monoclinic Na₃MnO₃ in No. 14 by PBE+U => magnetization M 0.0 Bohr magnetons per atom
orthorhombic CuGaAsBr in No. 24, [100], [010] shear strain component = +2.25% by PBE => average nearest-neighbor distance 2.435 angstrom, shortest As–neighbor distance in the first coordination shell 2.348 angstrom, d_max from As to its first coordination shell 2.436 angstrom
trigonal Zn₃SSeTe in No. 156 by SevenNet-0 (machine-learned potential) => ΔHf -0.6 eV/atom
orthorhombic CoNi₃B₂ in No. 42, +1% [001] uniaxial strain by PBEsol => magnetization M 0.1 Bohr magnetons per atom
rhombohedral Li₂BiNbO₆ in No. 148 by PBE0@PBE => calculated min. direct gap 3.666 eV
cementite-type nickel carbide by LDA (VWN) => electronic DOS in a window of about ±0.4 eV centered on the Fermi energy 0.682 states/eV per atom
L12 FeNi₃, +1% [001] uniaxial strain by r2SCAN => atomic volume 11 Å^3/atom; vs experimental value: unstrained FeNi3 (Pm-3m): volume 11.14 Å³/atom (diffraction)
GaSb3N4 in P-43m by LDA => electronic DOS in a window of about ±0.2 eV centered on the Fermi energy 0.502 states/eV per atom